* Ti2ZrNbGe2Si6 [C222], (010) plane strained biaxially by -0.8%: PBEsol a 4.859 angstrom, lattice constant b 8.726 angstrom, c-axis lattice parameter 8.359 angstrom, D_calc 5.563 g/cm3, nearest-neighbor distance averaged over all atoms 2.581 angstrom, shortest Nb–neighbor distance in the first coordination shell 2.602 angstrom
* Y8MnGa3 [P63mc]: PBE a 10.11 angstrom, c-axis lattice parameter 6.945 angstrom
* TaNbCo4 [P-6m2]: PBEsol a 4.707 angstrom, c-axis lattice parameter 7.637 angstrom, D_calc 11.55 g/cm3, nearest-neighbor distance averaged over all atoms 2.471 angstrom, shortest Ta–neighbor distance in the first coordination shell 2.748 angstrom, longest Ta–neighbour distance in the first coordination sphere 2.891 angstrom
* In3GaTe4 [I422], uniaxially strained by -1.6% along [001]: PBEsol a 8.230 angstrom, c-axis lattice parameter 6.909 angstrom, D_calc 6.561 g/cm3, nearest-neighbor distance averaged over all atoms 2.981 angstrom, shortest Ga–neighbor distance in the first coordination shell 3.450 angstrom, longest Ga–neighbour distance in the first coordination sphere 3.454 angstrom
* Sr2PbZrO6 [Fm-3m]: PBEsol a 8.351 angstrom, D_calc 6.497 g/cm3, nearest-neighbor distance averaged over all atoms 2.240 angstrom
* Mn2SeO6 [P42/mnm]: PBE+U a 4.695 angstrom, c-axis lattice parameter 8.728 angstrom
* K2Sb2Al2O7 [P-3m1]: PBEsol a 5.656 angstrom, c-axis lattice parameter 8.070 angstrom, D_calc 3.622 g/cm3, nearest-neighbor distance averaged over all atoms 1.962 angstrom, shortest K–neighbor distance in the first coordination shell 2.891 angstrom, longest K–neighbour distance in the first coordination sphere 2.981 angstrom [experiment: a = 5.633, c = 8.045 Å (293 K, diffraction)]
* Ba2BiSbS6 [C2/m], uniaxially strained by +3% along [100]: PBE a 12.87 angstrom, lattice constant b 7.200 angstrom, c-axis lattice parameter 7.471 angstrom, D_calc 4.746 g/cm3, nearest-neighbor distance averaged over all atoms 2.692 angstrom, shortest Bi–neighbor distance in the first coordination shell 2.760 angstrom
* KScTi2O6 [I-42m], under 6 GPa pressure: PBEsol a 5.224 angstrom, c-axis lattice parameter 7.754 angstrom, D_calc 4.329 g/cm3, nearest-neighbor distance averaged over all atoms 2.022 angstrom, shortest O–neighbor distance in the first coordination shell 1.938 angstrom, longest O–neighbour distance in the first coordination sphere 2.117 angstrom
* ScCo3B2 [P6/mmm], -1.5% biaxial strain in the (11-20) plane: PBE a 4.857 angstrom, c-axis lattice parameter 2.912 angstrom, D_calc 6.707 g/cm3, nearest-neighbor distance averaged over all atoms 2.150 angstrom, shortest Co–neighbor distance in the first coordination shell 2.021 angstrom, longest Co–neighbour distance in the first coordination sphere 2.031 angstrom [experiment: unstrained ScCo3B2 (P6/mmm): a = 4.889, c = 2.977 Å (diffraction)]
* TiPdGe [P-62m], (0001) plane strained biaxially by -0.5%: PBE a 6.616 angstrom, c-axis lattice parameter 3.750 angstrom, D_calc 7.950 g/cm3, nearest-neighbor distance averaged over all atoms 2.576 angstrom, shortest Pd–neighbor distance in the first coordination shell 2.489 angstrom, longest Pd–neighbour distance in the first coordination sphere 2.539 angstrom [experiment: unstrained TiPdGe (P-62m): a = 6.603, c = 3.7 Å (293 K, diffraction)]
* Pb3Sn2Se2Te3 [I4mm]: PBE a 4.506 angstrom, c-axis lattice parameter 32.17 angstrom, D_calc 7.117 g/cm3, nearest-neighbor distance averaged over all atoms 3.033 angstrom, shortest Pb–neighbor distance in the first coordination shell 2.945 angstrom, longest Pb–neighbour distance in the first coordination sphere 3.534 angstrom
* 1:2 ordered perovskite barium magnesium niobate, uniaxially strained by -3.6% along [0001]: r²SCAN a 5.829 angstrom, c-axis lattice parameter 6.840 angstrom, D_calc 6.321 g/cm3, nearest-neighbor distance averaged over all atoms 2.146 angstrom, shortest Nb–neighbor distance in the first coordination shell 1.919 angstrom, longest Nb–neighbour distance in the first coordination sphere 2.086 angstrom [experiment: unstrained Ba3MgNb2O9 (P-3m1): a = 5.775, c = 7.088 Å (diffraction); unstrained Ba3MgNb2O9 (hexagonal perovskite, P-3m1): density = 6.211 g/cm³ (ceramic, X-ray density)]
* NaCl-type ytterbium monoselenide: PBEsol (remark: doubtful) a 5.795 angstrom, nearest-neighbor distance averaged over all atoms 2.897 angstrom, shortest Yb–neighbor distance in the first coordination shell 2.897 angstrom, longest Yb–neighbour distance in the first coordination sphere 2.897 angstrom [experiment: a = 5.934 Å]
* orthorhombic lanthanum scandate [Pnma], (001) plane strained biaxially by +1.2%: PBE a 5.908 angstrom, lattice constant b 8.243 angstrom, c-axis lattice parameter 5.645 angstrom, D_calc 5.602 g/cm3, nearest-neighbor distance averaged over all atoms 2.176 angstrom, shortest La–neighbor distance in the first coordination shell 2.389 angstrom [experiment: LaScO3 (Pnma): a = 5.794, b = 8.095, c = 5.678 Å (295 K, on the paper's own axes); unstrained LaScO3 (perovskite, Pnma): density = 5.786 g/cm³ (from unit-cell volume)]
* SrMnBi2 [I-4m2]: PBEsol a 4.504 angstrom, c-axis lattice parameter 22.36 angstrom, D_calc 8.209 g/cm3, nearest-neighbor distance averaged over all atoms 3.046 angstrom, shortest Mn–neighbor distance in the first coordination shell 2.781 angstrom, longest Mn–neighbour distance in the first coordination sphere 2.781 angstrom